Calculated properties

SrGeSeS [P2_1, monoclinic] / r2SCAN+rVV10 / frequency shift per unit pressure of the highest Gamma-point phonon: 5.92 cm⁻¹ per GPa / mode Grüneisen parameter of the highest-frequency zone-center phonon: 0.70 / pressure derivative of the highest Raman-active phonon frequency: 5.92 cm⁻¹ per GPa / minimum Grüneisen parameter of zone-center modes above 50 cm⁻¹: -0.08 / bulk modulus under hydrostatic pressure: 36 GPa / maximum zone-center phonon frequency without the nonanalytic correction: 308 1/cm
Na5VS4Cl2 [Amm2, orthorhombic] / r2SCAN, of the electrons alone, at long wavelengths / refractive index anisotropy (Δn): 0.150 / refr. index: 1.863
Ta6NbAl [Pmm2, orthorhombic] / r2SCAN, from the Fermi surface / average plasma frequency ω_p: 2.76 eV
BaHgO2 [R-3m, rhombohedral] / HSE06 hybrid DFT / calculated minimum direct band gap: 4.01 eV
ThH2Br2 [P63mc] / HSE06 hybrid DFT / calculated VBM–CBM gap: 3.68 eV
Li2B2O5 [P2_12_12, orthorhombic] / r2SCAN+rVV10 / volumetric mass density: 2.56 g/cm³ / energy relative to the most stable decomposition products: 238 meV atom⁻¹ / crystal binding energy relative to isolated atoms: 5.43 eV/atom
BaMg2PdH8 [P-3m1] / r2SCAN+rVV10 / volumetric mass density: 3.81 g/cm³ / energy relative to the most stable decomposition products: 114 meV atom⁻¹ / crystal binding energy relative to isolated atoms: 2.69 eV/atom / N(E_F): 0.10 per eV per atom
Li3Be2I7 [C2, monoclinic] / HSE06 hybrid DFT / calculated VBM–CBM gap: 4.72 eV
GeP2 [Pnma, orthorhombic] / r2SCAN meta-GGA / total magnetic moment per atom: 0.00 μB/atom
ScTaO4 [Cmmm, orthorhombic] / r2SCAN meta-GGA / total magnetic moment per atom: 0.00 μB/atom
TeIBr [Pnma] / r2SCAN meta-GGA / principal component of the electric field gradient at the iodine nucleus: 102.61 10²¹ V/m² / EFG asymmetry parameter η at I: 0.01 / highest ν_NQR(¹²⁷I): 512.1 MHz
CaTh3As4 [Pm-3m, cubic] / r2SCAN meta-GGA / E_form: -1.62 eV/atom
K2SrCu [Cmcm] / r2SCAN meta-GGA / total magnetic moment per atom: 0.00 μB/atom
WSe2 [P-6m2, hexagonal] / r2SCAN+D4, averaged at 300 K / direction-averaged hole mass: 0.99 m_e; vs experiment: WSe2 (1H monolayer, P63/mmc): hole mass = 0.4 m_e (monolayer, doped, scanning SET compressibility)
Cs2LiAlF6 [P-3m1] / r2SCAN+rVV10 / minimum optical phonon frequency at q = 0: 53 1/cm / maximum phonon frequency ω_max at Γ (with NAC): 706 1/cm
PbNbS2 [P-6m2, hexagonal] / anisotropic Eliashberg theory in r2SCAN / anisotropic Migdal–Eliashberg critical temperature T_c calculated with r²SCAN: 0.3 K